{"formula": "orthorhombic Br3In2Na", "sg": "Immm, #71", "xc": "BLYP", "effective mass of electrons [m_0]": 0.49}
{"formula": "trigonal Mg2Pb2SSe3", "sg": "P3m1, #156", "xc": "r2SCAN meta-GGA", "ΔH_f [eV atom⁻¹]": -0.94}
{"formula": "rhombohedral CrMo4", "sg": "R-3m, #166", "xc": "WC", "average DOS within approximately ±0.2 eV of the Fermi level [states/eV per atom]": 0.692}
{"formula": "orthorhombic Mg2Se4TeZn3", "sg": "Imm2, #44", "xc": "r2SCAN meta-GGA", "lattice parameter a [Å]": 4.139, "unit-cell parameter b [Å]": 4.158, "cell parameter along the c axis [Å]": 29.44, "calculated density [g/cm3]": 4.511, "average nearest-neighbor distance ⟨d_NN⟩ [Å]": 2.519}
{"formula": "orthorhombic Ba3Br5SbSr", "sg": "Imm2, #44", "xc": "PET-OMat-S+D3(BJ) (machine-learned potential)", "arithmetic mean of the Voigt and Reuss shear moduli [GPa]": 10.78, "Young's modulus (Voigt–Reuss–Hill average) [GPa]": 27.86, "maximum zone-centre vibrational frequency of the computational cell [cm^-1]": 139.5, "VRH Poisson's ratio": 0.293, "polycrystalline longitudinal sound velocity [km s⁻¹]": 2.942, "S-wave velocity of the polycrystalline material [km s⁻¹]": 1.593}
{"formula": "hexagonal Ba2CaCl6", "sg": "P-62m, #189", "xc": "r2SCAN meta-GGA", "V/N [Å³ per atom]": 26.8}
{"formula": "AlB2-type B2Zr", "lab value": "volume 10.18 Å³/atom (diffraction)", "xc": "BEEF-vdW", "V/N [Å³ per atom]": 10.3}
{"formula": "rhombohedral Pb5SeTe4", "sg": "R3m, #160", "xc": "r2SCAN meta-GGA", "computed min. direct gap [eV]": 1.239}